Formula	Space group	Functional	Remark	Polycrystalline longitudinal sound velocity [km s⁻¹]	Shear sound speed (polycrystalline) [km s⁻¹]	Debye temperature from elastic wave velocities [K]	lab value
Ag4Si	Im-3m	PET-MAD-S 1.6 (machine-learned potential)	-	3.969	2.137	260.9	-
ordered In0.2Al0.8Sb	Cm	HSE	-	4.563	2.601	275.8	-
Mg2Zn2CdS2Te3	Cm	GGA-PBEsol	-	3.997	1.985	220.9	-
ordered AlP0.25As0.75	Amm2	GGA-PBEsol	-	6.201	3.475	409.2	-
Ba2ErBiO6	Fm-3m	MACE-MPA-0 (machine-learned potential)	-	5.108	2.971	386.9	-
BeZnSi2Sb3P	P1	GGA-PBEsol	-	5.076	2.951	341.4	-
In4Al3P6Sb	Cm	GGA-PBEsol	-	5.290	2.900	332.8	-
MgPt6Pd	Fm-3m	HSE	-	4.220	1.943	264.0	-
rock-salt ZnO	Fm-3m	PET-OMAD-S (machine-learned potential)	-	6.195	3.202	500.2	ZnO (wurtzite, P63mc): transverse speed of sound = 2945 m/s, or 2.945 km/s, Debye temperature = 416 K (calorimetric, low-temperature limit); ZnO (zincite, P63mc): longitudinal speed of sound = 6.4 km/s
Sr2AlGa3S4Se4	Pm	GGA-PBEsol	-	4.010	2.328	264.6	-
Y4Co4Si3Ge	I4mm	GGA-PBEsol	-	5.458	3.100	399.1	-
AuAlSeS	P2	GGA-PBEsol	-	4.027	2.070	254.7	-
Ba2Sr2ZnCd	Amm2	GGA-PBEsol	-	2.746	1.632	158.1	-
MgTaRuIr	F-43m	PET-OMAD-S (machine-learned potential)	-	5.157	2.844	383.2	-
Cu5NiSn3Sb3	R3	GGA-PBEsol	-	4.210	2.128	269.6	-
Sc6Ir3Cu2Ag	Immm	GGA-PBEsol	-	4.692	2.245	293.8	-
TiNbMoCu	F-43m	SevenNet-l3i5 (machine-learned potential)	-	4.777	1.506	204.5	-
altaite (lead(II) telluride)	-	PET-OMAD-S (machine-learned potential)	-	2.816	1.543	159.0	longitudinal speed of sound = 2807 m/s, transverse speed of sound = 1610 m/s, or 1.61 km/s (rock-salt, ultrasonic), Debye temperature = 176.7 K (rock salt, 0 K, from elastic constants, ultrasonic wave velocity)
SrSiAsP	I212121	HISS	-	4.846	2.519	290.8	-
Lu2NiZnSi2	Pmm2	GGA-PBEsol	doubtful: it relaxed to a cell whose proportions differ from the given one's by over 8%	4.599	2.680	345.1	-
TiMnRu2	P4/mmm	GGA-PBEsol	-	6.459	3.542	494.3	-
La2CoRh2Ni	C2/m	GGA-PBEsol	-	4.414	2.005	262.8	-
Ag3C3N3Te2S	Cm	GGA-PBEsol	doubtful: it relaxed to a cell whose proportions differ from the given one's by over 8%	3.221	1.417	161.2	-
Ca3GeO5	P-43m	rigid-ion Morse (force field)	-	5.990	2.521	345.4	-